DFT results

Within r2SCAN meta-GGA, La2Mn2Co15 (R-3m) is found to have a heat of formation of 0.0 eV atom⁻¹.
Within r2SCAN meta-GGA, Ta2O14S3 (Pna2_1, no. 33) is found to have an average QTAIM charge of Ta of 2.97 e, an average QTAIM charge of S of 4.13 e and an average QTAIM charge of O of -1.31 e.
Within r2SCAN meta-GGA, Ti3Nb2Rh (Cmmm) is found to have a perceptual lightness L* of 82, a CIELAB a* of -1, a CIELAB b* (+ yellow, − blue) of 4 and a C*_ab of 4.
Within r2SCAN meta-GGA, Ga4Ca3Sr2 (P2_1/c, no. 14) is found to have a density of states at the Fermi energy of 0.69 per eV per atom.
MoW6Ta (P4/mmm, no. 123) was studied in r2SCAN meta-GGA, where its average QTAIM charge of Ta equals 0.81 e, its average QTAIM charge of W equals -0.16 e and its average QTAIM charge of Mo equals 0.16 e.
LuMnO3 (Pnma) was studied in r2SCAN+U, where its heat of formation equals -3.0 eV atom⁻¹.
PdTa2S5 (C2/m, no. 12) was studied in r2SCAN meta-GGA, where its ρ × λ (worst axis) equals 165 ×10⁻¹⁶ Ω m².
In2PtY5 (Pbam, no. 55) was studied in r2SCAN meta-GGA, where its interband part of Im ε(ω) at a photon energy of 3 eV equals 8.8 and its interband part of Im ε(ω) at a photon energy of 5 eV equals 7.1.
Within r2SCAN meta-GGA, Ca3Co4Si4 (I-43m) is found to have a 3d orbital population per Co atom (occupied states) of 8.1, an occupied Co 3d band center relative to the Fermi level of -1.77 eV, a 3p orbital population per Si atom (occupied states) of 3.3 and an occupied Si 3p band center relative to the Fermi level of -2.96 eV.
Ti6In2S (P-62m) was studied in r2SCAN meta-GGA, where its G-modulus equals 49.6 GPa, its Young's modulus of elasticity equals 130 GPa, its transverse contraction ratio equals 0.31, its density equals 5.84 g/cm^3, its modulus of hydrostatic compression equals 117 GPa and its A^U equals 1.0.
NiTa2O6 (nickel tantalate) (P321, no. 150) was studied in HSE06 hybrid DFT, where its magnitude of the largest Ni magnetic moment within atomic spheres equals 1.71 μB. When NiTa2O6 (P42/mnm) is measured, the ordered moment is 1.93 μB (for Ni, at 2 K, by neutron diffraction, on a powder).
Within r2SCAN meta-GGA, AlPtMg (P-62m, no. 189) is found to have a bulk modulus K of 120 GPa.
Within r2SCAN meta-GGA, Ca5Zn3 (P4/mmm) is found to have a ρ × λ (worst axis) of 14.5 ×10⁻¹⁶ Ω m².
Within r2SCAN meta-GGA, AlMnY2C (P4/mmm, no. 123) is found to have a logarithmic derivative of the magnetic moment with respect to volume of 0.74 and a modulus of hydrostatic compression of 86.9 GPa.
Ba3SrNb2O9 (P63/mmc) was studied in r2SCAN meta-GGA, where its distance between the nearest niobium and oxygen atoms equals 1.88 angstrom, its distance between the nearest strontium and oxygen atoms equals 2.43 angstrom and its distance between the nearest barium and oxygen atoms equals 2.75 angstrom.
Within r2SCAN meta-GGA, Ti5MgN6 (C2/m, no. 12) is found to have an absorption cross section per unit volume of a small sphere in water from 400 to 700 nm of 34 μm²/μm³ and an absorption cross section per unit volume of a small sphere in water from 700 to 1350 nm of 4.8 μm²/μm³.